Simulation summary

DFT-PBEsol gives IrRuNb₂O₈ (space group #44) a volume of 11.1 Å³/atom.
DFT (r2SCAN) predicts that LiRb₂PF₆ (space group #225) has a volume of 14.1 Å³/atom.
DFT (r2SCAN) gives Pb₂Ba₃Si₂ (space group #71) a volume of 34.8 Å³/atom.
DFT-PBEsol predicts that CaBa₂As₂ (space group #36) has a volume of 34.7 Å³/atom.
DFT (LDA) gives oxygen (O) (space group #63) (input structure: Cmcm, No. 63) a volume of 10.0 Å³/atom.
DFT-PBEsol gives Zr₄N₃ (space group #160) ((0001)-plane biaxial strain: +1.6%) a volume of 13.8 Å³/atom.
DFT (r2SCAN) predicts that CaNb2Se6 (space group C2/m) has a volume of 28.2 Å³/atom.
hybrid DFT (HSE06) predicts that Bi₂Cu₃K₂Rb (space group #166) has a volume of 31.2 Å³/atom.
DFT (r2SCAN) gives Cu₂SrGeS₄ (space group #154) (uniaxial strain ∥ [112̄0]: +4.5%) a volume of 21.1 Å³/atom. Experiment gives unstrained Cu2SrGeS4 (P32) a volume of 20.81 Å³/atom (diffraction).
PET-OMat-S (machine-learned potential) predicts that Ba2NiAg3Si2 (space group P3m1) (at 4 GPa) has a volume of 22.7 Å³/atom.
r2SCAN+D3(BJ) predicts that GaSCl (space group #160) has a volume of 23.2 Å³/atom.
SevenNet-l3i5 (machine-learned potential) predicts that GaScF₆ (space group #148) has a volume of 14.4 Å³/atom.
DFT (LDA) predicts that Ir₇Zr (space group #225) has a volume of 14.3 Å³/atom.
hybrid DFT (HSE06) predicts that ReUB₃ (space group #194) ((0001)-plane biaxial strain: +3.6%) has a volume of 11.8 Å³/atom. Experimentally, unstrained ReUB3 (P63/mmc) has a volume of 11.40 Å³/atom (diffraction).
r2SCAN+D3(BJ) gives C₃H₉ClSi (space group #11) (at a pressure of 1.5 GPa) a volume of 9.5 Å³/atom. As measured, C3H9ClSi (P21/m) at ambient pressure has a volume of 11.72 Å³/atom (157 K, diffraction).
PBEsol+D3(BJ) gives cesium hexachlorocerate(IV) (Cs₂CeCl₆) (space group #164) a volume of 29.5 Å³/atom. Experiment gives it a volume of 32.48 Å³/atom (diffraction).
DFT (r2SCAN) predicts that RuSc₂Mg (space group #123) has a volume of 20.2 Å³/atom.
DFT-PBEsol predicts that cobalt monoboride (CoB) (space group #62) ((100)-plane biaxial strain: -0.75%) has a volume of 7.5 Å³/atom. In the lab, unstrained CoB (Pnma) shows a volume of 7.86 Å³/atom (diffraction).
AM05 predicts that Al₅PtCu₄ (space group #123) has a volume of 13.3 Å³/atom.
DFT (r2SCAN) predicts that NbLaPb₂O₆ (space group #12) has a volume of 15.6 Å³/atom.
DFT (r2SCAN) gives In₄CdP₄S (space group #160) ((0001)-plane biaxial strain: +1%) a volume of 26.1 Å³/atom.
PET-OMat-S (machine-learned potential) predicts that ScSrS₂ (space group #74) (C2/m atomic arrangement) has a volume of 22.3 Å³/atom.
r2SCAN+D3(BJ) gives Al6Se5S (space group P3m1) (at 0.5 GPa) a volume of 23.9 Å³/atom.
GFN1-xTB (tight binding) gives In5AlP4As2 (space group P3m1) (+3% biaxial strain in the (11-20) plane) a volume of 26.8 Å³/atom.
SevenNet-l3i5 (machine-learned potential) predicts that TmNaSe₂ (space group #166) has a volume of 25.5 Å³/atom.
r2SCAN+D3(BJ) gives Al₃B₅N₈ (space group #187) (at a pressure of 8 GPa) a volume of 9.6 Å³/atom.
hybrid DFT (HSE06) gives La3AsS3 (space group P21/m) (-1.6% uniaxial strain along [001]) a volume of 28.8 Å³/atom.
DFT-PBEsol predicts that TlIn₃Pt₄ (space group #69) has a volume of 17.8 Å³/atom.
DFT-PBEsol gives Pd₂BaS₄ (space group #11) ((001)-plane biaxial strain: +0.8%) a volume of 21.6 Å³/atom.
SevenNet-0 (machine-learned potential) predicts that PtCuNi (space group P3m1) has a volume of 13.0 Å³/atom.
DFT-PBEsol gives Nb₄Ta₂As₃N₃ (space group #8) a volume of 13.9 Å³/atom.
rev-vdW-DF2 gives tetradymite-type Bi₂Se₂Te ((112̄0)-plane biaxial strain: +1.5%) a volume of 31.4 Å³/atom. In experiments on unstrained Bi2Se2Te (R-3m), the volume is 29.43 Å³/atom (diffraction).